When PbSnS2 (Pmn21) is calculated with HSE06@PBE, the theoretical band-gap energy is 1.65 eV. In experiments on PbSnS2 (Pnma), the optical gap is 1.05 eV.
We ran HSE06@PBE on hexagonal lanthanum oxysulfide (-2.4% uniaxial deformation along [0001]) and found that its theoretical band-gap energy is 4.49 eV.
We ran r²SCAN on rhombohedral Co₄GeSi₃ (R3) ((0001) biaxial strain, ε = +0.75%) and found that its mean atomic volume is 11.0 Å³/atom.
When titania(B) is calculated with GLLB-SC, the directional harmonic mean hole mass ⟨1/m_h*⟩⁻¹ is 4.163 m₀. Experiment gives TiO2 (anatase, I41/amd) a hole mass of 0.8 m_e.
When rhombohedral InAlPSb (R3m) ((0001) biaxial strain, ε = +4.5%) is calculated with PBE, the theoretical band-gap energy is 0.00 eV.
We ran r²SCAN on Ni (Fm-3m) (started as fcc) and found that its C12 is 181.7 GPa, its C44 is 146.3 GPa, its highest spin magnetic moment among all atomic sites is 0.721 μB, its Poisson's ratio from the Hill-averaged bulk and shear moduli is 0.296, its longitudinal sound velocity v_l (polycrystalline) is 6.308 km/s and its transverse wave speed c_T in a polycrystalline solid is 3.396 km/s. In experiments on Ni (Fm-3m), the C12 is 147.3 GPa (cubic, single crystal, 298 K), the C44 is 125 GPa (cubic, single crystal, 298 K), the ordered moment is 0.6 μB (fcc, for Ni, 0 K, neutron diffraction), the Poisson's ratio is 0.3 (fcc, 298 K), the longitudinal speed of sound is 5480 m/s (polycrystal, unmagnetized) and the transverse speed of sound is 3 km/s (polycrystal, 295 K).
When monoclinic HgZn₄S₃Se₂ (Cm) ((0001) biaxial strain, ε = -2%) is calculated with PET-MAD-S 1.6 (machine-learned potential), the mean atomic volume is 21.4 Å³/atom.
We ran PET-MAD-S 1.6 (machine-learned potential) on B2 CoGa (Pm3̄m) ((001) biaxial strain, ε = -1.5%) and found that its strain energy E_s is 3.659 meV/atom and its avg. in-plane stress (+ = tension) is -3.132 GPa.